{"compound": "Nb3B4", "space_group": "Immm", "system": "-2.4% biaxial strain in the (100) plane, other dimensions held", "method": "MACE-MPA-0 (machine-learned potential)", "frequency of the lowest Γ-point optical mode (negative values denote imaginary frequencies) [cm⁻¹]": 204.2}
{"compound": "δ-Al3Ni2", "space_group": "P-3m1", "system": "-3% uniaxial strain along [11-20]", "method": "PBEsol", "V/N [A^3/atom]": 13.3}
{"compound": "MnNbAl", "space_group": "P63/mmc", "method": "PBEsol", "single-crystal elastic constant C33 [GPa]": 282.6, "single-crystal elastic constant C44 [GPa]": 45.21, "highest spin moment of any atom [Bohr magnetons]": 2.397, "Poisson's ratio νH in the Hill approximation": 0.317, "vL (polycrystal) [km/s]": 5.962, "polycrystalline transverse sound velocity [km/s]": 3.089}
{"compound": "AlNi₂SbZr₂", "space_group": "I4̄2d, no. 122", "method": "DSH", "computed bandgap energy [eV]": 0.27}
{"compound": "Ba₂Ge₃Mn₄Pb", "space_group": "Amm2, no. 38", "method": "PBEsol", "net spin moment [Bohr magnetons per atom]": 0.81}
{"compound": "Mg₂S₃SeZn₂", "space_group": "C2, no. 5", "method": "r2SCAN", "highest Gamma-point phonon wavenumber of the calculated cell [cm⁻¹]": 349.6, "mixing energy relative to MgZnSe₂ and MgZnS₂ in the I4̄2d structure [meV per atom]": 4.578}
{"compound": "NbRu₃", "space_group": "I4/mmm, no. 139", "method": "MS0", "remark": "doubtful: it includes the strain energy of another functional's geometry", "formation enthalpy [eV atom⁻¹]": -0.10}
{"compound": "Fe₃InSn₂", "space_group": "P6/mmm, no. 191", "method": "HSE06", "remark": "not the ground state", "computed bandgap energy [eV]": 0.00}
{"compound": "BCs₂KP₂", "space_group": "I4/mmm, no. 139", "method": "PBEsol", "formation enthalpy [eV atom⁻¹]": -0.19}
{"compound": "LaPd₂Sr", "space_group": "P4/mmm, no. 123", "method": "PBEsol+SOC", "remark": "doubtful: it includes the strain energy of another functional's geometry", "formation enthalpy [eV atom⁻¹]": -0.63}
{"compound": "CdCu₃Te₆Zn₂", "space_group": "P3m1, no. 156", "method": "r2SCAN", "density of states within about 0.4 eV of the Fermi energy [states/eV per atom]": 0.495}
{"compound": "Al4NAs3", "space_group": "Amm2", "system": "+3% biaxial strain in the (010) plane", "method": "PET-OMAD-S (machine-learned potential)", "remark": "without LO-TO splitting", "highest Γ-point phonon frequency [cm⁻¹]": 551}
{"compound": "AlB₂N₃", "space_group": "Cmc2₁, no. 36", "system": "+3% biaxial strain in the (001) plane", "method": "HSE06+BSE", "electron–hole binding energy of the lowest direct excitonic state [eV]": 0.384, "real part of the complex refractive index at 589 nm with excitonic effects": 2.191}
{"compound": "PdCu2Sn4", "space_group": "R-3m", "method": "rVV10", "density of states within about 0.2 eV of the Fermi energy [states/eV per atom]": 0.377}
{"compound": "AsFrNa₂S₄", "space_group": "I4̄2m, no. 121", "method": "r2SCANh", "computed lowest direct bandgap [eV]": 3.222}
{"compound": "BaGeZn", "space_group": "P6̄m2, no. 187", "lab value": "BaGeZn (P63/mmc): volume = 27.68 Å³/atom (diffraction)", "method": "r2SCAN", "V/N [A^3/atom]": 27.5}
{"compound": "AgSr₄", "space_group": "Pm3̄m, no. 221", "method": "HSE06", "frequency of the lowest Γ-point optical mode (negative values denote imaginary frequencies) [cm⁻¹]": 38.76}
{"compound": "AgCl₆In₂Li₃", "space_group": "C2, no. 5", "method": "WC", "effective mass of electrons [m_0]": 0.57}
{"compound": "HfZrS2Te2", "space_group": "P-3m1", "system": "+1.5% biaxial strain in the (0001) plane", "method": "rVV10", "density of states within about 0.2 eV of the Fermi energy [states/eV per atom]": 0.343, "mean in-plane normal stress in the tension-positive convention [GPa]": 1.672}
{"compound": "kesterite-type Cu₂GeTe₄Zn", "system": "+2% uniaxial strain along [100]", "method": "SevenNet-l3i5 (machine-learned potential)", "frequency of the lowest Γ-point optical mode (negative values denote imaginary frequencies) [cm⁻¹]": 50.64}
{"compound": "OSc₂", "space_group": "Fddd, no. 70", "method": "PBEsol", "computed bandgap energy [eV]": 0.00}
{"compound": "Pt5SiP", "space_group": "P4/mmm", "method": "PBEsol", "formation enthalpy [eV atom⁻¹]": -0.38}
{"compound": "In4Pb", "space_group": "C2/m", "method": "HSE06", "density of states within about 0.4 eV of the Fermi energy [states/eV per atom]": 0.415}
{"compound": "MoN₂Ti", "space_group": "P312, no. 149", "method": "PBEsol", "remark": "without LO-TO splitting", "highest Γ-point phonon frequency [cm⁻¹]": 623}
{"compound": "Mg2GeO4", "space_group": "Imma", "system": "+2% uniaxial strain along [001], other dimensions held", "method": "r2SCAN+D3(BJ)", "energy difference ΔE with respect to the unstrained lattice [meV per atom]": 3.055, "σ (uniaxial, tension positive) [GPa]": 4.713}
{"compound": "C₄SiTa₂V", "space_group": "P3m1, no. 156", "method": "MACE-MPA-0 (machine-learned potential)", "incompressibility [GPa]": 192}
{"compound": "MnO₆Pd₂Pt", "space_group": "Cmmm, no. 65", "system": "+1.5% biaxial strain in the (001) plane, other dimensions held", "method": "PBEsol", "remark": "doubtful", "frequency of the lowest Γ-point optical mode (negative values denote imaginary frequencies) [cm⁻¹]": -106.5}
{"compound": "Ag₂FrRbTe₂", "space_group": "P3̄m1, no. 164", "system": "at 1.5 GPa", "method": "HSE06", "computed lowest direct bandgap [eV]": 1.337}
{"compound": "HgNi₂Sc₃", "space_group": "P4/mmm, no. 123", "method": "PBEsol", "density of states within about 0.2 eV of the Fermi energy [states/eV per atom]": 0.687, "G_VRH [GPa]": 45.07, "Hill-averaged Young's modulus [GPa]": 118.5, "single-crystal elastic constant C11 [GPa]": 172.7, "single-crystal elastic constant C12 [GPa]": 65.21, "single-crystal elastic constant C13 [GPa]": 84.27}
{"compound": "Ir₂TaZr", "space_group": "Pm, no. 6", "method": "PBEsol", "V/N [A^3/atom]": 16.9}
{"compound": "MnRh₂Sn", "space_group": "I4/mmm, no. 139", "lab value": "MnRh2Sn (L2_1, Fm-3m): saturation moment per atom = 0.775 μB", "method": "PBEsol+SOC", "net spin moment [Bohr magnetons per atom]": 0.00}
{"compound": "HgS₂Zn", "space_group": "P3m1, no. 156", "method": "LDA", "V/N [A^3/atom]": 21.6}